Relaxed structures from a DFT study of Mn on Sr's site in SrBi2Ta2O9 (Cmc21)

They can include metastable forms and reference structures, such as a clean host or a free molecule. Learned potentials proposed many of the starting structures, and made any amorphous part.

A periodic cell (Bi36MnO162Sr17Ta36, charge +3, atomic moments summing to 2 μB), relaxed in r2SCAN:
252
Lattice="12.5713 8.3291 0 12.5713 -8.3291 0 0 0 -16.6749" pbc="T T T"
Bi 7.523 -1.194 -16.295
Bi 17.62 -1.19 -16.294
Bi 5.011 1.553 -16.307
Bi 20.137 1.557 -16.291
Bi 7.458 4.299 -16.332
Bi 17.683 4.303 -16.322
O 11.151 -5.602 -15.53
O 13.975 -5.59 -15.533
O 2.058 0.009 -15.453
O 10.502 2.865 -15.471
O 14.646 2.864 -15.472
O 10.979 5.677 -15.46
O 14.189 5.67 -15.453
O 10.441 -2.77 -15.421
O 14.707 -2.766 -15.431
O 10.839 0.047 -15.394
O 14.305 0.047 -15.393
O 22.93 -0.018 -15.383
O 6.344 -2.696 -15.086
O 18.799 -2.699 -15.09
O 6.251 0.091 -15.081
O 18.895 0.09 -15.076
O 6.27 2.871 -15.109
O 18.87 2.876 -15.101
O 3.827 1.89 -14.272
O 21.293 1.935 -14.233
O 8.655 4.614 -14.169
O 16.497 4.604 -14.15
O 12.572 -1.583 -14.093
O 8.622 -0.991 -14.059
O 16.521 -0.993 -14.06
O 12.571 3.989 -14.055
Ta 10.531 -6.935 -13.998
Ta 14.591 -6.933 -14.001
Sr 12.574 1.451 -13.989
Ta 10.489 4.227 -14.004
Ta 14.66 4.227 -14.006
O 12.554 -7.202 -13.855
Sr 12.564 -4.067 -13.92
Ta 10.468 -1.31 -13.946
Ta 14.674 -1.312 -13.949
Sr 12.577 6.977 -13.947
Bi 7.567 -4.314 -13.514
Bi 17.58 -4.31 -13.517
Bi 5.048 -1.563 -13.528
Bi 20.096 -1.564 -13.53
Bi 7.532 1.232 -13.503
Bi 17.61 1.232 -13.495
O 10.84 -5.505 -12.656
O 14.292 -5.521 -12.665
O 10.483 -2.767 -12.657
O 14.657 -2.778 -12.669
O 2.2 -0.005 -12.695
O 10.461 2.794 -12.694
O 14.679 2.783 -12.701
O 10.89 0.019 -12.609
O 14.256 0.013 -12.606
O 22.933 0.028 -12.645
O 10.859 5.587 -12.633
O 14.281 5.575 -12.627
O 18.836 -2.856 -12.312
O 6.303 -2.846 -12.3
O 6.265 -0.071 -12.304
O 18.879 -0.072 -12.299
O 6.268 2.691 -12.334
O 18.87 2.697 -12.325
O 8.614 -4.506 -11.277
O 16.521 -4.515 -11.296
O 12.573 -3.908 -11.257
O 3.95 -1.764 -11.276
O 21.19 -1.771 -11.275
O 8.628 1.05 -11.332
O 16.515 1.048 -11.328
O 12.571 1.682 -11.27
O 12.57 7.242 -11.313
Sr 12.563 -6.893 -11.188
Ta 10.461 -4.146 -11.199
Ta 14.674 -4.143 -11.201
Ta 2.111 -1.365 -11.205
Sr 12.571 -1.366 -11.158
Ta 23.029 -1.363 -11.203
Ta 10.47 1.431 -11.196
Ta 14.67 1.433 -11.197
Sr 12.571 4.206 -11.207
Bi 7.533 -1.188 -10.745
Bi 17.604 -1.183 -10.739
Bi 5.025 1.596 -10.723
Bi 20.115 1.598 -10.72
Bi 7.543 4.38 -10.732
Bi 17.6 4.38 -10.734
O 10.467 -2.682 -9.89
O 14.687 -2.679 -9.901
O 2.107 0.1 -9.913
O 23.036 0.076 -9.876
O 10.446 2.884 -9.904
O 14.694 2.891 -9.91
O 10.864 -5.488 -9.826
O 14.276 -5.483 -9.828
O 10.855 0.089 -9.822
O 14.286 0.092 -9.821
O 10.894 5.631 -9.828
O 14.251 5.641 -9.823
O 6.302 -2.653 -9.53
O 18.842 -2.651 -9.535
O 6.278 0.124 -9.528
O 18.862 0.127 -9.525
O 6.302 2.896 -9.522
O 18.839 2.896 -9.517
O 12.571 -7.132 -8.472
O 12.574 -1.569 -8.479
O 8.614 -0.964 -8.494
O 16.53 -0.958 -8.497
O 3.953 1.808 -8.511
O 21.19 1.81 -8.507
O 12.57 3.954 -8.484
O 8.631 4.615 -8.52
O 16.512 4.612 -8.517
Ta 10.468 -6.89 -8.421
Ta 14.675 -6.891 -8.428
Sr 12.571 -4.112 -8.406
Ta 10.46 -1.337 -8.413
Ta 14.681 -1.337 -8.414
Sr 12.571 1.428 -8.404
Ta 10.48 4.23 -8.428
Ta 14.664 4.232 -8.427
Sr 12.57 7.008 -8.411
Bi 7.552 -4.306 -7.966
Bi 17.59 -4.31 -7.964
Bi 5.028 -1.539 -7.968
Bi 20.115 -1.538 -7.971
Bi 7.537 1.239 -7.975
Bi 17.602 1.241 -7.974
O 10.465 -2.787 -7.102
O 14.679 -2.791 -7.114
O 2.11 -0.028 -7.128
O 23.033 -0.003 -7.09
O 10.447 2.774 -7.112
O 14.696 2.768 -7.119
O 10.867 -5.551 -7.032
O 14.285 -5.557 -7.034
O 10.867 0.013 -7.031
O 14.28 0.01 -7.029
O 10.889 5.565 -7.038
O 14.25 5.557 -7.035
O 6.299 -2.84 -6.76
O 18.845 -2.835 -6.765
O 6.261 -0.036 -6.741
O 18.886 -0.029 -6.739
O 6.292 2.716 -6.746
O 18.854 2.715 -6.743
Sr 12.579 -6.906 -5.65
O 8.618 -4.524 -5.734
O 16.533 -4.521 -5.734
O 12.573 -3.918 -5.686
O 3.955 -1.775 -5.748
O 21.189 -1.77 -5.746
Ta 2.114 -1.37 -5.653
Sr 12.572 -1.373 -5.658
O 8.626 1.038 -5.702
O 16.518 1.039 -5.704
Ta 14.673 1.436 -5.652
O 12.573 1.674 -5.693
Ta 10.466 -4.162 -5.635
Ta 14.681 -4.163 -5.636
Ta 23.032 -1.374 -5.649
Ta 10.471 1.436 -5.648
Sr 12.57 4.199 -5.612
O 12.572 7.232 -5.649
Bi 7.566 -1.153 -5.21
Bi 17.576 -1.155 -5.21
Bi 5.032 1.593 -5.213
Bi 20.1 1.586 -5.227
Bi 7.532 4.369 -5.215
Bi 17.614 4.371 -5.205
O 14.665 -2.677 -4.351
O 2.195 0.105 -4.357
O 10.484 -2.689 -4.339
O 10.887 0.074 -4.253
O 22.956 0.072 -4.306
O 10.476 2.879 -4.318
O 14.673 2.89 -4.325
O 10.863 5.63 -4.252
O 10.848 -5.472 -4.207
O 14.304 -5.458 -4.213
O 14.257 0.082 -4.25
O 14.286 5.643 -4.246
O 6.333 -2.673 -3.996
O 18.811 -2.677 -4.002
O 6.26 0.092 -3.97
O 18.881 0.093 -3.973
O 6.29 2.881 -3.984
O 18.864 2.878 -3.977
O 12.589 -7.213 -3.09
O 8.623 -0.98 -2.986
O 16.524 -0.978 -2.989
Ta 10.531 -6.958 -2.855
Sr 12.579 -4.082 -2.933
O 12.574 -1.592 -2.88
Ta 10.471 -1.311 -2.908
Ta 14.675 -1.307 -2.912
Ta 2.059 1.366 -2.857
O 3.878 1.861 -2.852
O 12.574 4.007 -2.896
Ta 14.676 4.234 -2.853
O 8.624 4.585 -2.942
O 16.517 4.591 -2.933
Sr 12.569 6.967 -2.9
Sr 12.57 1.46 -2.843
O 21.289 1.845 -2.793
Ta 10.465 4.237 -2.847
Bi 7.554 -4.347 -2.451
Bi 17.593 -4.342 -2.467
Bi 5.138 -1.523 -2.488
Bi 20.009 -1.529 -2.488
Bi 7.561 1.257 -2.391
Bi 17.589 1.255 -2.387
O 10.436 -2.871 -1.588
O 14.712 -2.871 -1.598
O 2.176 -0.128 -1.603
O 10.485 2.762 -1.557
O 14.662 2.762 -1.559
O 23.086 -0.095 -1.533
O 10.836 -0.032 -1.473
O 14.311 -0.033 -1.473
O 11.154 -5.656 -1.37
O 14.021 -5.665 -1.375
O 10.897 5.607 -1.435
O 14.23 5.607 -1.429
O 6.352 -2.833 -1.203
O 18.789 -2.833 -1.211
O 6.309 -0.068 -1.216
O 18.842 -0.068 -1.214
O 6.294 2.723 -1.214
O 18.851 2.722 -1.2
O 8.648 -4.614 -0.17
O 16.499 -4.616 -0.17
O 12.574 -3.938 -0.167
O 8.604 1.085 -0.198
O 16.542 1.082 -0.196
O 12.574 1.599 -0.16
O 12.581 -7.664 -0.098
Mn 12.577 -5.956 -0.112
Ta 10.413 -4.078 -0.107
Ta 14.738 -4.075 -0.118
O 21.025 -1.698 -0.084
Ta 2.34 -1.38 -0.09
Ta 22.799 -1.375 -0.068
Sr 12.573 -1.314 -0.079
Ta 10.456 1.405 -0.089
Ta 14.688 1.405 -0.09
Sr 12.572 4.126 -0.097
O 4.116 -1.68 -0.035

A periodic cell (Bi36MnO162Sr17Ta36, charge +1, atomic moments summing to 3.8 μB), relaxed in r2SCAN:
252
Lattice="12.5713 8.3291 0 12.5713 -8.3291 0 0 0 -16.6749" pbc="T T T"
Bi 7.516 -1.203 -16.306
Bi 17.628 -1.203 -16.306
Bi 5.017 1.56 -16.322
Bi 20.128 1.561 -16.32
Bi 7.555 4.339 -16.312
Bi 17.589 4.338 -16.312
O 11.143 -5.591 -15.54
O 14 -5.591 -15.54
O 10.419 -2.766 -15.481
O 14.726 -2.766 -15.482
O 2.161 0.018 -15.477
O 22.98 0.018 -15.477
O 10.46 2.831 -15.512
O 14.684 2.831 -15.512
O 10.853 0.026 -15.408
O 14.292 0.026 -15.408
O 10.877 5.575 -15.412
O 14.266 5.575 -15.412
O 6.284 -2.682 -15.113
O 18.859 -2.682 -15.113
O 6.252 0.091 -15.097
O 18.892 0.091 -15.096
O 6.287 2.868 -15.122
O 18.857 2.868 -15.122
O 3.846 1.905 -14.235
O 21.298 1.906 -14.236
O 12.572 -1.623 -14.116
O 8.62 -1.013 -14.095
O 16.524 -1.013 -14.095
O 12.572 3.917 -14.073
O 8.619 4.538 -14.107
O 16.525 4.538 -14.107
O 12.571 -7.25 -13.974
Ta 10.533 -6.961 -14.036
Ta 14.61 -6.961 -14.036
Ta 10.466 -1.347 -13.981
Ta 14.678 -1.347 -13.981
Sr 12.572 1.405 -13.996
Ta 10.47 4.181 -14.018
Ta 14.674 4.181 -14.017
Sr 12.572 6.918 -14.019
Sr 12.572 -4.099 -13.944
Bi 7.551 -4.333 -13.548
Bi 17.593 -4.333 -13.549
Bi 5.023 -1.574 -13.523
Bi 20.121 -1.574 -13.523
Bi 7.527 1.221 -13.528
Bi 17.617 1.221 -13.528
O 10.884 -5.571 -12.671
O 14.259 -5.571 -12.672
O 10.477 -2.834 -12.725
O 14.667 -2.835 -12.726
O 2.178 -0.045 -12.728
O 22.964 -0.045 -12.728
O 10.466 2.699 -12.736
O 14.678 2.699 -12.737
O 10.883 -0.047 -12.617
O 14.261 -0.047 -12.617
O 10.869 5.511 -12.631
O 14.274 5.511 -12.631
O 6.298 -2.866 -12.325
O 18.846 -2.866 -12.325
O 6.259 -0.088 -12.328
O 18.885 -0.088 -12.327
O 6.275 2.676 -12.348
O 18.868 2.676 -12.348
O 8.625 -4.553 -11.342
O 16.518 -4.554 -11.343
O 12.572 -3.926 -11.288
O 3.945 -1.785 -11.318
O 21.199 -1.786 -11.318
O 8.623 1.006 -11.34
O 16.521 1.006 -11.34
O 12.572 1.629 -11.292
O 12.572 7.203 -11.339
Sr 12.572 -6.937 -11.217
Ta 10.469 -4.185 -11.238
Ta 14.674 -4.185 -11.238
Sr 12.572 -1.399 -11.184
Ta 10.467 1.39 -11.223
Ta 14.677 1.39 -11.223
Sr 12.572 4.153 -11.225
Ta 10.472 6.929 -11.235
Ta 14.671 6.929 -11.235
Bi 7.533 -1.212 -10.755
Bi 17.61 -1.212 -10.755
Bi 7.537 4.34 -10.754
Bi 17.606 4.34 -10.754
Bi 5.024 1.565 -10.744
Bi 20.12 1.565 -10.744
O 10.452 -2.707 -9.957
O 14.692 -2.707 -9.957
O 2.108 0.071 -9.954
O 23.035 0.07 -9.954
O 10.451 2.862 -9.959
O 14.693 2.862 -9.96
O 10.867 -5.512 -9.852
O 14.276 -5.512 -9.852
O 10.864 0.053 -9.841
O 14.281 0.053 -9.841
O 10.889 5.611 -9.846
O 14.255 5.611 -9.846
O 6.3 -2.687 -9.552
O 18.843 -2.687 -9.552
O 6.265 0.089 -9.551
O 18.879 0.089 -9.55
O 6.296 2.869 -9.551
O 18.848 2.869 -9.551
O 8.631 4.559 -8.556
O 16.513 4.559 -8.556
O 12.572 -7.176 -8.518
Ta 10.47 -6.933 -8.453
Ta 14.673 -6.933 -8.453
O 12.572 -1.632 -8.524
Ta 10.461 -1.381 -8.454
Ta 14.682 -1.381 -8.454
O 8.614 -1.008 -8.546
O 16.53 -1.008 -8.546
O 3.949 1.771 -8.545
O 21.195 1.771 -8.545
O 12.572 3.915 -8.528
Ta 10.478 4.186 -8.457
Ta 14.666 4.186 -8.457
Sr 12.572 -4.156 -8.437
Sr 12.572 1.387 -8.434
Sr 12.572 6.961 -8.43
Bi 7.543 -4.338 -7.968
Bi 17.601 -4.337 -7.968
Bi 5.021 -1.57 -7.982
Bi 20.123 -1.57 -7.982
Bi 7.529 1.202 -7.969
Bi 17.614 1.203 -7.969
O 10.455 -2.856 -7.175
O 14.688 -2.857 -7.175
O 2.111 -0.084 -7.18
O 23.032 -0.084 -7.179
O 10.455 2.699 -7.187
O 14.689 2.699 -7.187
O 10.867 -5.61 -7.056
O 14.276 -5.611 -7.056
O 10.87 -0.057 -7.064
O 14.274 -0.058 -7.063
O 10.886 5.5 -7.06
O 14.258 5.5 -7.06
O 6.291 -2.872 -6.777
O 18.853 -2.872 -6.777
O 6.246 -0.088 -6.768
O 18.898 -0.088 -6.768
O 6.284 2.671 -6.768
O 18.86 2.671 -6.768
O 8.621 -4.548 -5.76
O 16.522 -4.549 -5.76
O 3.945 -1.797 -5.782
O 21.199 -1.798 -5.782
O 8.622 0.995 -5.775
O 16.522 0.996 -5.775
Sr 12.572 -6.949 -5.668
Ta 10.471 -4.188 -5.67
Ta 14.672 -4.188 -5.67
O 12.572 -3.928 -5.747
Sr 12.572 -1.401 -5.68
Ta 10.465 1.385 -5.691
Ta 14.679 1.385 -5.691
O 12.572 1.618 -5.746
Ta 10.472 6.919 -5.674
Ta 14.672 6.919 -5.674
O 12.572 7.19 -5.72
Sr 12.572 4.145 -5.644
Bi 7.509 -1.213 -5.191
Bi 17.634 -1.213 -5.191
Bi 5.018 1.565 -5.203
Bi 20.126 1.564 -5.202
Bi 7.558 4.344 -5.195
Bi 17.586 4.344 -5.194
O 10.478 -2.699 -4.403
O 14.665 -2.698 -4.403
O 2.166 0.092 -4.415
O 22.976 0.092 -4.415
O 10.454 2.845 -4.411
O 14.69 2.846 -4.412
O 10.874 0.047 -4.281
O 14.271 0.048 -4.281
O 10.866 5.604 -4.279
O 14.277 5.604 -4.279
O 10.88 -5.481 -4.249
O 14.264 -5.481 -4.248
O 6.287 -2.699 -3.991
O 18.857 -2.699 -3.991
O 6.252 0.101 -3.995
O 18.892 0.101 -3.995
O 6.291 2.864 -3.999
O 18.853 2.864 -3.999
O 12.571 -7.256 -3.091
O 8.616 -1.017 -3.001
O 16.529 -1.018 -3.001
O 12.572 3.899 -2.989
O 8.622 4.532 -2.993
O 16.522 4.532 -2.993
Sr 12.572 -4.108 -2.942
O 12.572 -1.626 -2.931
Ta 10.463 -1.349 -2.933
Ta 14.681 -1.348 -2.933
Ta 2.052 1.348 -2.896
Ta 23.091 1.348 -2.897
Sr 12.572 1.391 -2.869
O 3.869 1.845 -2.924
O 21.274 1.846 -2.925
Ta 10.474 4.169 -2.888
Ta 14.67 4.169 -2.888
Sr 12.572 6.913 -2.851
Bi 7.514 -4.333 -2.466
Bi 17.63 -4.333 -2.466
Bi 4.988 -1.581 -2.372
Bi 20.157 -1.581 -2.371
Bi 7.523 1.21 -2.414
Bi 17.621 1.21 -2.413
O 10.413 -2.925 -1.666
O 14.731 -2.925 -1.667
O 2.15 -0.149 -1.677
O 22.992 -0.149 -1.677
O 10.462 2.664 -1.635
O 14.682 2.663 -1.635
O 10.844 -0.092 -1.491
O 14.3 -0.092 -1.491
O 10.888 5.457 -1.502
O 14.256 5.457 -1.502
O 11.127 -5.716 -1.395
O 14.016 -5.717 -1.395
O 6.294 -2.873 -1.204
O 18.849 -2.874 -1.204
O 6.262 -0.103 -1.213
O 18.882 -0.103 -1.213
O 6.293 2.685 -1.235
O 18.851 2.685 -1.235
O 8.659 -4.626 -0.207
O 16.485 -4.627 -0.208
O 12.572 -3.837 -0.22
O 3.919 -1.81 -0.244
O 21.224 -1.811 -0.245
O 8.606 1.007 -0.21
O 16.538 1.007 -0.21
O 12.572 1.588 -0.188
O 12.571 7.142 -0.193
Mn 12.572 -5.997 -0.117
Ta 10.43 -4.097 -0.147
Ta 14.714 -4.097 -0.147
Sr 12.572 -1.334 -0.089
Ta 10.452 1.372 -0.117
Ta 14.692 1.373 -0.117
Sr 12.572 4.134 -0.09
Ta 10.515 6.949 -0.119
Ta 14.629 6.948 -0.119

A periodic cell (Bi36MnO162Sr17Ta36, atomic moments summing to 4.7 μB), relaxed in r2SCAN:
252
Lattice="12.5713 8.3291 0 12.5713 -8.3291 0 0 0 -16.6749" pbc="T T T"
Mn 12.65 -7.011 -16.372
Bi 7.533 -1.214 -16.308
Bi 17.609 -1.21 -16.306
Bi 5.027 1.563 -16.32
Bi 20.12 1.568 -16.316
Bi 7.538 4.336 -16.319
Bi 17.602 4.334 -16.314
O 11.013 -5.607 -15.479
O 10.469 -2.775 -15.482
O 14.684 -2.752 -15.509
O 22.885 0.048 -15.489
O 2.216 0.105 -15.543
O 10.462 2.838 -15.515
O 14.679 2.849 -15.525
O 14.163 -5.566 -15.435
O 10.857 0.027 -15.415
O 14.282 0.036 -15.408
O 10.928 5.609 -15.433
O 14.217 5.626 -15.424
O 6.293 -2.684 -15.114
O 18.848 -2.684 -15.115
O 6.268 0.088 -15.106
O 18.877 0.091 -15.103
O 6.294 2.871 -15.117
O 18.845 2.871 -15.117
O 12.575 -7.263 -14.174
O 12.572 -1.625 -14.095
O 8.619 -1.023 -14.119
O 16.523 -1.022 -14.116
O 3.947 1.817 -14.104
O 21.214 1.843 -14.122
O 12.571 3.911 -14.088
O 8.638 4.571 -14.147
O 16.502 4.57 -14.144
Ta 10.466 -6.931 -14.024
Sr 12.571 -4.137 -13.997
Ta 10.466 -1.389 -14.017
Ta 14.676 -1.387 -14.018
Ta 2.122 1.396 -14.006
Sr 12.569 1.382 -13.996
Ta 10.481 4.185 -14.027
Ta 14.659 4.183 -14.026
Sr 12.566 6.93 -13.983
Bi 7.537 -4.329 -13.532
Bi 17.608 -4.329 -13.531
Bi 5.029 -1.561 -13.53
Bi 20.113 -1.561 -13.533
Bi 7.538 1.212 -13.527
Bi 17.603 1.212 -13.526
O 2.114 -0.087 -12.757
O 14.69 2.703 -12.752
O 10.909 -5.598 -12.657
O 14.68 -2.862 -12.743
O 10.462 -2.848 -12.727
O 23.041 -0.059 -12.733
O 10.453 2.709 -12.745
O 14.237 -5.615 -12.638
O 10.866 -0.057 -12.633
O 14.277 -0.063 -12.629
O 10.874 5.503 -12.633
O 14.265 5.495 -12.627
O 6.291 -2.865 -12.329
O 18.851 -2.866 -12.333
O 6.268 -0.087 -12.331
O 18.873 -0.089 -12.331
O 6.305 2.689 -12.336
O 18.84 2.687 -12.339
O 8.633 -4.565 -11.353
O 16.509 -4.562 -11.35
O 12.572 -3.919 -11.306
O 3.944 -1.775 -11.338
O 21.197 -1.772 -11.342
O 8.621 1.004 -11.342
O 16.52 1.005 -11.341
O 12.571 1.624 -11.325
O 12.572 7.177 -11.306
Sr 12.565 -6.961 -11.206
Ta 10.478 -4.18 -11.234
Ta 14.664 -4.177 -11.232
Sr 12.569 -1.394 -11.215
Ta 10.469 1.376 -11.241
Ta 14.671 1.376 -11.24
Sr 12.568 4.147 -11.213
Ta 10.471 6.924 -11.232
Ta 14.669 6.92 -11.229
Bi 7.536 -1.209 -10.742
Bi 17.603 -1.209 -10.743
Bi 5.031 1.567 -10.749
Bi 20.11 1.566 -10.749
Bi 7.543 4.34 -10.742
Bi 17.597 4.342 -10.743
O 10.455 -2.711 -9.957
O 14.687 -2.704 -9.965
O 2.114 0.083 -9.98
O 23.026 0.072 -9.964
O 10.459 2.847 -9.963
O 14.681 2.85 -9.966
O 10.879 -5.514 -9.857
O 14.262 -5.506 -9.849
O 10.871 0.051 -9.849
O 14.27 0.053 -9.847
O 10.872 5.599 -9.848
O 14.269 5.602 -9.843
O 18.843 -2.683 -9.552
O 6.268 0.096 -9.55
O 18.87 0.096 -9.55
O 6.299 2.872 -9.551
O 18.841 2.871 -9.554
O 6.296 -2.682 -9.549
O 8.621 -1.004 -8.557
O 16.519 -1.005 -8.557
O 3.945 1.773 -8.562
O 21.194 1.775 -8.562
O 8.623 4.543 -8.556
O 16.517 4.543 -8.554
O 12.57 -7.193 -8.533
Ta 10.468 -6.933 -8.457
Ta 14.669 -6.933 -8.458
O 12.57 -1.627 -8.53
Ta 10.469 -1.375 -8.451
Ta 14.67 -1.375 -8.45
O 12.57 3.913 -8.53
Sr 12.569 -4.153 -8.435
Sr 12.57 1.391 -8.43
Ta 10.472 4.173 -8.449
Ta 14.668 4.173 -8.447
Sr 12.569 6.944 -8.429
Bi 7.538 -4.343 -7.961
Bi 17.597 -4.345 -7.962
Bi 5.021 -1.568 -7.962
Bi 20.115 -1.569 -7.963
Bi 7.533 1.21 -7.958
Bi 17.605 1.21 -7.959
O 10.457 -2.854 -7.183
O 14.684 -2.863 -7.191
O 2.116 -0.098 -7.207
O 23.023 -0.088 -7.195
O 10.457 2.695 -7.175
O 14.683 2.691 -7.178
O 10.872 -5.608 -7.072
O 14.268 -5.618 -7.062
O 10.869 -0.053 -7.06
O 14.271 -0.057 -7.057
O 10.876 5.493 -7.065
O 14.265 5.49 -7.061
O 6.292 -2.876 -6.767
O 18.845 -2.879 -6.77
O 6.264 -0.099 -6.77
O 18.872 -0.101 -6.772
O 6.29 2.677 -6.764
O 18.842 2.681 -6.765
O 8.621 -4.551 -5.777
O 16.514 -4.556 -5.774
O 12.57 -3.922 -5.755
O 3.944 -1.787 -5.777
O 21.194 -1.793 -5.782
O 8.62 1.003 -5.765
O 16.519 1.002 -5.765
O 12.569 7.181 -5.75
Sr 12.567 -6.955 -5.658
Ta 10.472 -4.186 -5.673
Ta 14.663 -4.186 -5.671
Ta 2.097 -1.391 -5.67
Sr 12.569 -1.399 -5.651
Ta 10.468 1.378 -5.661
Ta 14.672 1.378 -5.661
O 12.57 1.627 -5.732
Ta 10.468 6.934 -5.67
Sr 12.569 4.156 -5.648
Bi 7.531 -1.207 -5.186
Bi 17.606 -1.208 -5.186
Bi 5.002 1.574 -5.17
Bi 20.135 1.573 -5.169
Bi 7.537 4.34 -5.185
Bi 17.6 4.341 -5.185
O 10.454 -2.702 -4.405
O 14.686 -2.687 -4.422
O 2.131 0.1 -4.438
O 22.999 0.084 -4.427
O 10.448 2.854 -4.386
O 14.693 2.86 -4.392
O 10.873 -5.499 -4.289
O 14.261 -5.481 -4.263
O 10.871 0.044 -4.279
O 14.27 0.049 -4.274
O 10.877 5.608 -4.279
O 14.264 5.615 -4.274
O 6.294 -2.683 -3.992
O 18.845 -2.682 -3.995
O 6.258 0.095 -3.986
O 18.877 0.097 -3.989
O 6.285 2.87 -3.984
O 18.852 2.876 -3.984
O 12.562 -7.224 -3.07
O 12.57 -1.642 -2.954
O 8.618 -1.009 -2.991
O 16.521 -1.011 -2.988
O 3.902 1.815 -2.985
O 21.222 1.808 -3.005
O 12.571 3.904 -2.981
O 8.638 4.565 -2.963
O 16.501 4.567 -2.961
Ta 10.503 -6.939 -2.873
Ta 14.625 -6.941 -2.868
Sr 12.561 -4.169 -2.874
Ta 10.464 -1.39 -2.894
Ta 14.675 -1.392 -2.898
Sr 12.57 1.385 -2.87
Ta 10.486 4.194 -2.88
Ta 14.653 4.191 -2.882
Sr 12.568 6.967 -2.872
Bi 7.559 -4.346 -2.411
Bi 17.574 -4.345 -2.407
Bi 5.025 -1.57 -2.41
Bi 20.116 -1.571 -2.409
Bi 7.53 1.212 -2.414
Bi 17.609 1.21 -2.411
O 14.697 -2.917 -1.659
O 2.184 -0.162 -1.712
O 22.945 -0.135 -1.684
O 10.442 -2.881 -1.625
O 10.469 2.707 -1.609
O 14.671 2.697 -1.619
O 10.941 -5.648 -1.502
O 10.862 -0.062 -1.508
O 14.282 -0.076 -1.498
O 10.954 5.515 -1.489
O 14.187 5.506 -1.481
O 14.151 -5.711 -1.44
O 6.304 -2.869 -1.208
O 18.832 -2.868 -1.207
O 6.263 -0.089 -1.21
O 18.877 -0.09 -1.21
O 6.285 2.68 -1.218
O 18.856 2.682 -1.218
O 8.667 -4.606 -0.215
O 16.469 -4.614 -0.241
O 12.573 -3.857 -0.214
O 3.936 -1.788 -0.216
O 21.204 -1.802 -0.229
O 8.613 1.009 -0.219
O 16.527 1.01 -0.215
O 12.571 1.597 -0.183
Ta 10.518 -4.219 -0.129
Ta 14.62 -4.211 -0.131
Ta 2.105 -1.369 -0.128
Sr 12.566 -1.379 -0.095
Ta 23.034 -1.367 -0.122
Ta 10.461 1.367 -0.121
Ta 14.678 1.367 -0.12
Sr 12.569 4.104 -0.09
O 12.565 7.519 -0.138
